Ga2Al2PSbAs2 in Pm by GGA-PBEsol => VRH shear modulus G 39.26 GPa, Hill-averaged Young's modulus 98.88 GPa, maximum phonon frequency at Γ (simulation cell) 407.1 cm^-1, alloy formation enthalpy from the Pmm2 parent compounds Ga2Al2PAs3 and Ga2Al2PSb3 16.52 meV atom⁻¹, Poisson's ratio (Voigt–Reuss–Hill average) 0.259, empirical-model Hv 5.928 GPa
monoclinic Al4Ca5 in C2/m, No. 12, neutral aluminum vacancy defect (VAl) (next to 2 Al), 36-atom host supercell, Al-rich regime by r²SCAN => formation energy E_f 0.98 eV
Hf2TiWNi2Si6 in Cm by DFT-LDA (remark: doubtful: it includes the strain energy of another functional's geometry) => alloy formation enthalpy from the Amm2 parent compounds HfTiNiSi3 and HfWNiSi3 -9.616 meV atom⁻¹
TiPt7 in C2/m by HSE => electronic DOS in a window of about ±0.4 eV centered on the Fermi energy 0.605 states/eV per atom
SrSnO3 in Imma, Pt substituting for Sn, 1 in 6 by HSE => calculated maximum gap around the Fermi energy 3.289 eV, calculated HOMO-LUMO gap 3.289 eV; vs experiment: undoped SrSnO3 (Pnma): band gap 3.9 eV (powder, 295 K, UV-Vis-NIR reflectance)
A15-type V3Ge, neutral germanium vacancy defect (Va_Ge), cell size N_atoms = 32 by r2SCAN+SOC => electronic DOS in a window of about ±0.4 eV centered on the Fermi energy 1.237 states/eV per atom
tetragonal Ag4NaCl5 in I4/mmm, No. 139 by vdW-DF-cx => electron band mass 0.29 m0
orthorhombic CoTeMoO6 in P21212, No. 18, isolated sheet, number of layers: 2 by rVV10 (remark: not the ground state) => magnetization M 0.33 μB per atom
monoclinic NbSe2Br2 in C2/m, No. 12, isolated sheet, 1-layer slab by DFT-LDA (remark: doubtful) => direction-averaged hole mass mh (harmonic mean) 1.602 m0
La2GeI2 in R-3m, sheet, 1 layer by HLE17 => ionisation energy 6.15 eV
orthorhombic NiPt2Ta in Pmmn, No. 59, tantalum-site titanium (TiTa), substituted fraction x = 1/8 by GGA-PBEsol => electronic DOS in a window of about ±0.4 eV centered on the Fermi energy 0.565 states/eV per atom
hexagonal Mo3Ni2O8 in P63mc, No. 186 by DFT-LDA => largest on-site spin moment 1.459 μ_B; vs experiment: ordered moment 1.1 μB (hexagonal, polar honeycomb M2Mo3O8 type, single crystal, for Ni, 2 K, single-crystal neutron diffraction)